First-principles data

We ran GGA-PBEsol on β-molybdenum digermanide [I4/mmm, #139] (-0.5% (001) biaxial strain) and found that its electronic DOS in a window of about ±0.2 eV centered on the Fermi energy is 0.243 states/eV per atom, its average Fermi velocity is 4.053 10⁵ m/s, its E_strain is 1.062 meV atom⁻¹ and its mean biaxial stress (tension positive) is -2.078 GPa.
We ran vdW-DF-cx on InAl5N6 [Cm] (+1.2% biaxial strain in the (100) plane) and found that its m_e* is 0.30 mₑ.
When Cd5ZnS6 [P3m1] (-1% biaxial strain in the (0001) plane) is calculated with GGA-PBEsol, the E_strain is 1.466 meV atom⁻¹ and the mean biaxial stress (tension positive) is -0.994 GPa.
We ran GGA-PBEsol on YAlN2 [R-3m] (at 12 GPa) and found that its computed E_g^dir is 1.845 eV.
We ran GGA-PBE on Mg3O4Zn [C2/m, #12] (biaxially strained by +1.5% in the (001) plane, cell otherwise fixed) and found that its E_strain is 4.545 meV atom⁻¹ and its mean biaxial stress (tension positive) is 5.175 GPa.
When GeO4Zr [R-3m, #166] is calculated with GGA-PBEsol, the theoretical density is 6.300 g/cm^3, the mean distance to the closest neighbouring atom is 2.113 Å, the a-axis lattice constant is 3.424 Å, the unit cell dimension c is 17.75 Å and the mean distance d_avg of the 8 nearest atoms from the Ge site is 2.101 Å.
When GeSi3C4 [P3m1] is calculated with PET-MAD-S 1.6 (machine-learned potential), the V/N is 10.8 Å^3/atom.
When L12 AuCu3 (under 8 GPa) is calculated with PW91, the V/N is 13.0 Å^3/atom. When AuCu3 (Pm-3m) at ambient pressure is measured, the volume is 13.08 Å³/atom (diffraction).
We ran GGA-PBEsol on Cu2SSe [P-6m2, #187] and found that its E_f is -0.15 eV per atom.
We ran DFT-LDA on MoS2TaTe2 [P-6m2, #187] and found that its electronic DOS in a window of about ±0.2 eV centered on the Fermi energy is 0.636 states/eV per atom.
When O8Ti3W [C2/m, #12] (+2% (001) biaxial strain) is calculated with DFT-LDA, the magnetization M is 0.00 μB per atom.
We ran GGA-PBE on spinel cadmium indium selenide and found that its theoretical density is 5.681 g/cm^3, its mean distance to the closest neighbouring atom is 2.714 Å, its a-axis lattice constant is 11.54 Å and its mean distance d_avg of the 6 nearest atoms from the In site is 2.782 Å. In experiments on CdIn2Se4 (P-42m), the density is 5.54 g/cm³ (direct experimental density, not x-ray).
We ran SevenNet-0 (machine-learned potential) on O6Pb2RuSn [P4/mmm, #123] and found that its V/N is 13.5 Å^3/atom.
We ran PET-MAD-S 1.6 (machine-learned potential) on fluorite-type barium chloride (+1.5% [001] uniaxial strain, lateral dimensions fixed) and found that its E_strain is 1.248 meV atom⁻¹ and its σ (uniaxial, tension positive) is 0.786 GPa.
When AlAs2In6P5 [R3m, #160] is calculated with GGA-PBEsol, the V/N is 25.4 Å^3/atom.
When calcite-type zinc carbonate is calculated with HSE06@PBE, the computed E_g^dir is 6.573 eV.
We ran HSE on a sheet of lead monoxide (PbO) and found that its electron affinity is 1.71 eV.
When a sheet of gallium(II) sulfide (GaS) (at the lattice parameters of GaSe) is calculated with HSE06@PBE, the computed E_g^dir is 2.196 eV.
We ran bond-order (force field) on Cd2SeTe [R3m] (-2% biaxial strain in the (0001) plane) and found that its V/N is 29.9 Å^3/atom.
We ran r²SCAN on o-B3Ni4 (-2% (001) biaxial strain) and found that its V/N is 8.0 Å^3/atom. As measured, unstrained B3Ni4 (Pnma) has a volume of 8.36 Å³/atom (diffraction).
We ran PBE+D3(BJ) on Mo2Te8TiW [Pm, #6] (+3% (010) biaxial strain) and found that its electronic DOS in a window of about ±0.4 eV centered on the Fermi energy is 0.473 states/eV per atom, its E_strain is 12.76 meV atom⁻¹ and its mean biaxial stress (tension positive) is 2.690 GPa.
When Ca2CuO3 [Immm] is calculated with PW91 (remark: doubtful: it includes the strain energy of another functional's geometry), the E_f is -2.19 eV per atom.
When titania (TiO2) [Fd-3m, #227] (uniaxial [001] strain of -2.4%) is calculated with GGA-PBE, the ε_∞ (isotropic average) is 3.224, the static refractive index n(0) averaged over directions is 1.796, the optical anisotropy Δn (n_e − n_o) is -0.033 and the softest optical mode frequency at q = 0 (negative if unstable) is 12.17 cm-1. Experimentally, unstrained TiO2 (anatase, I41/amd) has a refractive index of 2.54 (at 550 nm). Experimentally, unstrained TiO2 (rutile, P42/mnm) has an electronic permittivity of 7 and a size of the birefringence of 0.287 (mean value).
When SSe5 [P1, #1] (uniaxial [001] strain of -2%) is calculated with r2SCAN+D3(BJ), the V/N is 26.6 Å^3/atom.
When thortveitite-type indium disilicate is calculated with GGA-PBE (remark: doubtful), the hole effective mass (harmonic mean over directions) is 2.133 mₑ.
We ran PBE+U on Co3Ga9Gd [R32, #155] and found that its largest on-site spin moment is 6.930 μ_B.
When NbSSe3W [P3m1, #156] is calculated with rev-vdW-DF2, the V/N is 20.6 Å^3/atom.
We ran MACE-MPA-0 (machine-learned potential) on InLiO [P4/mmm, #123] and found that its incompressibility is 72 GPa.
When MgCuFeF6 [P321] is calculated with PBE+U, the V/N is 12.0 Å^3/atom.
We ran GGA-PBEsol on In3Ni2 [P-3m1, #164] (remark: doubtful: it includes the strain energy of another functional's geometry) and found that its E_f is -0.19 eV per atom. Measurements on it find a formation enthalpy of -103.6 kJ/mol, or -0.2147 eV/atom (298.15 K, experimental value quoted from Schmid).
We ran SCAN on Pb4Nb2O9 [P-3m1] (remark: doubtful: the result may have an error that comes from the set-up or the analysis) and found that its m_e* is 0.52 mₑ.
We ran GGA-PBE on CSi3 [R3m, #160] and found that its electronic DOS in a window of about ±0.2 eV centered on the Fermi energy is 0.187 states/eV per atom and its average Fermi velocity is 6.448 10⁵ m/s.